Computed values

At the r2SCAN level, CaF3Mo [No. 221] (remark: the magnetic order is undecided) shows a maximum local magnetic moment of 4.15 Bohr magnetons, a volume magnetization μ0M of 0.00 T and an energy change from FM to the most stable non-FM ordering of -3.6 meV per magnetic atom.

According to r²SCAN with spin-orbit coupling, Au3Bi2NaRb2 [No. 160] has an E_inv (r2SCAN, negative for inverted bands) of 0.44 eV.

At the r²SCAN+U level, Na2Ni2F9 [R3] (remark: the magnetic order is undecided) shows a maximum local magnetic moment of 2.15 Bohr magnetons, a volume magnetization μ0M of 0.23 T and an energy change from FM to the most stable non-FM ordering of 0.0 meV per magnetic atom.

At the diffusion Monte Carlo on cohesion (with LDA's fixed nodes) level, MgN2Zr [No. 166] shows a DMC cohesive energy of 5.92 eV per atom.

According to r2SCAN, lambda-Fe2Mo has a maximum local magnetic moment of 2.72 Bohr magnetons, a volume magnetization μ0M of 1.60 T, a spin polarization ratio at the Fermi energy (absolute value) of 0.0 % and an energy change from FM to the most stable non-FM ordering of 23 meV per magnetic atom.

At the r2SCAN level, Sr3Sb2O8 [R-3m] shows a ΔHf of -2.31 eV per atom.

At the r2SCAN level, Br4Cl2Li2Zr [No. 9] shows a crystallographic density Dx of 3.41 g/cm^3.

At the r²SCAN+rVV10 level, bismuth copper oxytelluride (BiCuOTe) [No. 129] shows a magnetic moment of 0.00 μ_B/atom.

At the r2SCAN level, Ru4Sn6Y [No. 121] shows a crystallographic density Dx of 8.66 g/cm^3, a formation energy with respect to competing phases of -48 meV atom⁻¹, a crystal binding energy relative to isolated atoms of 4.77 eV per atom and a density of states at the Fermi level of 0.63 per eV per atom.

At the r²SCAN+rVV10 level, Rb2ZnBr4 [P21/m] shows a calculated bandgap of 4.23 eV.

According to HSE06+D3, BiLaO2Se [No. 107] has a magnetic moment of 0.00 μ_B/atom.

At the PBEsol+DMFT at 1200 K level, MnV2O4 [I41/a] (double counting: following, kelvin: 1200) shows a magnetic-ion share of the DMFT DOS at the gap edge where that share is smaller (0 if gapless or if a wide band sets the gap) of 85 %.

At the r²SCAN+rVV10 level, CCsO4Pb [No. 8] shows a calculated bandgap of 2.04 eV.

According to HSEsol, BaF6Pb2 [No. 190] has a magnetic moment of 0.00 μ_B/atom.

In experiments on Ir5Th (P6/mmm), the volume is 17.51 Å³/atom (diffraction). At the PBE level, Ir5Th [No. 191] (compare: mixture) shows a DFT-PBE atomic volume of 17.91 Å³/atom and a PBE formation energy of -0.418 eV per atom.

According to r2SCAN, Eu2ZnH4Cl2 [C2] has a V/N of 16.1 Å³/atom.